Calculated properties

crystal; space group; system; functional; remark; computed smallest direct gap [eV]; lab value
RbCl; Pm3̄m; (110)-plane biaxial strain: +2.4%; HSE06@PBE; -; 6.341; unstrained RbCl (NaCl type, Fm-3m): band gap 8.2 eV
Ca₃Al₂N₄; C2/c; -2% [001] uniaxial strain; DFT (PBE); -; 2.436; -
Sc₂InN₃; I4/mmm; -; DFT (PBEsol); -; 0.460; -
paraelectric SbSI; Pnma; +2.4% uniaxial strain along [010], other dimensions held; HSE06@PBE; -; 2.411; unstrained SbSI (paraelectric, Pnma): smallest direct gap 1.88 eV (along c, 298 K, E parallel to c, absorption edge)
YLuO3; P3m1; +2% biaxial strain in the (11-20) plane, other dimensions held; DFT (PBE); -; 4.000; -
cubic perovskite PbTiO₃; -; -; PBE+U; -; 2.223; -
BaGaGeH; P3m1; (112̄0)-plane biaxial strain: +3%; DFT (r2SCAN); -; 0.183; -
ordered Si₀.₅Ge₀.₅; R3̄m; -2% [112̄0] uniaxial strain; HSE03; -; 1.300; -
WMoS2Se2; P-6m2; +3.6% biaxial strain in the (0001) plane; GFN1-xTB (tight binding); doubtful: the gap is so narrow that the bands may be crossed or inverted; 0.291; WMoS2Se2 (alloy, P63/mmc): optical gap 1.74 eV (nanostructure, UV-Vis absorbance)
Li₂BaTa₂O₇; I4/mmm; -; DFT (PBEsol); -; 2.477; -
ordered In₀.₂Ga₀.₄Al₀.₄As; I4̄m2; (001)-plane biaxial strain: +3%; HSE06+D3(BJ); -; 1.119; -
MgZn₂O₃; P6₃mc; -; PBE0@PBE; -; 3.945; MgZn2O3 (alloy, P63mc): band gap 3.99 eV (film, optical transmission)
Y3AlIn2N6; P31m; -; DFT (PBE); -; 1.048; -
α-Si3N4; P31c; -1.5% biaxial strain in the (0001) plane; hybrid DFT (HSE06); -; 6.451; unstrained Si3N4 (P31c): optical gap 5.6 eV (powder, diffuse reflectance edge)
ordered Si₀.₅Ge₂.₅N₄; Pm; (001)-plane biaxial strain: +0.8%; HSE06@PBE; -; 3.949; -
KLaTe₂; R3̄m; -; HSE06@PBE; -; 2.820; -
GaAlPBi; Pmm2; -; hybrid DFT (HSE06); -; 0.373; -
tetragonal zircon BiVO4; I41/amd; at 3 GPa; DFT-LDA; -; 2.309; -
B1 CsF; -; -; GW (G0W0 from PBE); -; 8.456; -
ordered Zr₀.₅Ti₀.₅O₂; Cmmm; (001)-plane biaxial strain: +1%; GW (G0W0 from PBEsol); -; 3.681; unstrained Zr0.5Ti0.5O2 (alloy, Pbcn): band gap 3.65 eV (diffuse reflectance at room temperature)
B3 ZnO; -; (111)-plane biaxial strain: -2%; DFT-LDA; -; 0.573; unstrained ZnO (zinc blende, F-43m): band gap 3.27 eV
CdSn₂SSe₂; P3m1; in the unit cell of PbSn₂SSe₂; hybrid DFT (HSE06); -; 0.638; -
Cs₂SnPbBr₃Cl₃; Pmmm; -; HSE06@PBE; -; 1.347; -
AlB₂N₃; Cmcm; P = 2 GPa; rev-vdW-DF2; -; 2.740; -